Simulation summary

According to r2SCAN, Y8RhAg2 (space group C2/m, #12) has an atomic volume of 27.2 Å3/atom.
At the r2SCAN level, CuFe3Cr8S16 (space group R3m, #160) shows an atomic volume of 17.5 Å3/atom.
At the r2SCAN level, Sc3WC3 (space group Cmcm, #63) shows an atomic volume of 14.1 Å3/atom.
According to r2SCAN+rVV10, phosphorus (space group P-3m1, #164) has an atomic volume of 21.6 Å3/atom. Experimentally, P (Cmce) has a volume of 19.03 Å³/atom (293 K, diffraction).
At the r2SCAN+rVV10 level, Cs2CrVS4 (space group Fddd, #70) shows an atomic volume of 29.6 Å3/atom.
At the r2SCAN level, Ca3PtSn3Ge2 (space group P-62m) shows an atomic volume of 23.7 Å3/atom.
At the r2SCAN level, Mg3Hf5 (space group Pmm2) shows an atomic volume of 22.2 Å3/atom.
At the r2SCAN level, ScRh2Ir (space group Cmmm) shows an atomic volume of 14.8 Å3/atom.